Simulation summary

| compound | space group | system | method | remark | result | lab value |
|---|---|---|---|---|---|---|
| rocksalt KBr | - | neutral K monovacancy, supercell size: 54 atoms | r²SCAN | - | net magnetic moment of the simulation cell (spin only) 0.986 Bohr magnetons; maximum local spin moment 0.094 Bohr magnetons | - |
| paramontroseite VO2 | - | H incorporated on the O sublattice (site 1 of 2), 1-in-16 replacement | r2SCAN+rVV10 | - | near-Fermi-level density of states (DOS, window half-width ≈ 0.4 eV) 0.409 states/eV per atom; degree of spin polarisation around E_F 99.95 %; net magnetic moment of the simulation cell (spin only) 9 Bohr magnetons; maximum local spin moment 1.042 Bohr magnetons | - |
| Ru4IrCo5 | P3m1, trigonal | - | GGA-PBEsol | - | formation energy 0.09 eV per atom | - |
| hexagonal diamond Si | - | (10-11) surface plane, 4.4-Å-thick slab passivated with hydrogen | GGA-PBEsol | - | theoretical band-gap energy 1.66 eV | bulk Si (4-layer polytype, P63/mmc): band gap 1.2 eV (optical transmission) |
| damiaoite (PtIn2) | - | Cd incorporated on the Pt sublattice, x_Cd = 12.5% | MS2 | - | near-Fermi-level density of states (DOS, window half-width ≈ 0.4 eV) 0.401 states/eV per atom | - |
| Zr3NbC2N2 | R-3m, rhombohedral | (11-20) surface plane, 8.1 Å thick layer | HSE | - | near-Fermi-level density of states (DOS, window half-width ≈ 0.2 eV) 0.272 states/eV per atom | - |
| Li6Sn2SiF18 | P3, trigonal | - | optB88-vdW | doubtful | reciprocal of the direction-averaged inverse hole effective mass 7.117 m₀ | - |
| AuCu2In4 | C2/m, monoclinic | (100) surface plane, 10.7 Å thick layer | HSE | doubtful | near-Fermi-level density of states (DOS, window half-width ≈ 0.2 eV) 0.369 states/eV per atom | - |
| Ca2MnO4 | Cmce, orthorhombic | neutral O monovacancy (6-fold site), supercell size: 28 atoms | r²SCAN | not the ground state | net magnetic moment of the simulation cell (spin only) 14 Bohr magnetons; maximum local spin moment 3.503 Bohr magnetons | - |
| Nb2WCN2 | P-6m2, hexagonal | (11-20) surface plane, 8.8 Å thick layer | r²SCAN | - | surface formation energy 2.90 J m⁻² | - |
| BaMgBi2 | P4/nmm, tetragonal | (100) surface plane, 4.7 Å thick layer | HSE | - | CBM depth below vacuum 2.67 eV | - |
| YAlN2 | Pna21, orthorhombic | (010) surface plane, 14.0 Å thick layer | r²SCAN | - | theoretical minimum direct band gap 2.523 eV | - |
| Ag2HgGeSSe3 | Cm, monoclinic | (010) surface plane, 12.4 Å thick layer | HISS | - | theoretical minimum direct band gap 1.899 eV | - |
| Ga2Al3N5 | Imm2, orthorhombic | Cd incorporated on the Al sublattice (site 2 of 2), 1-in-15 replacement | r²SCAN | - | net magnetic moment of the simulation cell (spin only) 1 Bohr magnetons; maximum local spin moment 0.149 Bohr magnetons | - |
| SrPtGa3 | C2/c | Li substituting for Ga (5-fold site), 1 in 18 | r²SCAN | - | substitution energy 0.76 eV | - |
| rhombohedral BiAlO3 | R3c, rhombohedral | Pd incorporated on the Al sublattice, 1-in-8 replacement | r²SCAN | - | theoretical width of the largest electronic gap close to E_F 1.006 eV; theoretical energy gap between occupied and unoccupied states 1.006 eV | - |
| Sr3Ag3Zn7Ga | P1, triclinic | far configuration | r2SCAN+SOC | - | near-Fermi-level density of states (DOS, window half-width ≈ 0.4 eV) 0.415 states/eV per atom | - |
| Ta3MoC2 | P3m1, trigonal | neutral Mo monovacancy, 24-atom host supercell, chemical potentials taken from the elemental phases | GGA-PBEsol | - | ΔE_f 4.32 eV | - |
| As3Se4 | R-3m, rhombohedral | 2D sheet, 2 layers thick | r2SCAN+rVV10 | doubtful | cleaving energy 0.33 J m⁻² | - |
| NaNb3O8 | Pmmn, orthorhombic | Hf incorporated on the Nb sublattice (4-fold site), 1-in-12 replacement | HISS | - | theoretical width of the largest electronic gap close to E_F 2.338 eV; theoretical energy gap between occupied and unoccupied states 2.260 eV; net magnetic moment of the simulation cell (spin only) 1 Bohr magnetons; maximum local spin moment 0.479 Bohr magnetons | - |
| Si2CGe | Pmm2, orthorhombic | B incorporated on the Si sublattice (site 6 of 6), 1-in-24 replacement | DFT-LDA | doubtful: it includes the strain energy of another functional's geometry | substitution energy -0.87 eV | - |
| CsBr3 | R-3m, rhombohedral | (11-20) surface plane, 12.8 Å thick layer | HISS+SOC | - | ionization potential 7.40 eV | - |
| Sc5Ir4Ga | P4/mmm | - | GGA-PBEsol | - | formation energy -0.92 eV per atom | - |
| K2CdSbH | P21/m, monoclinic | (010) surface plane, 7.2 Å thick layer | BLYP+D3 | - | ionization potential 2.65 eV | - |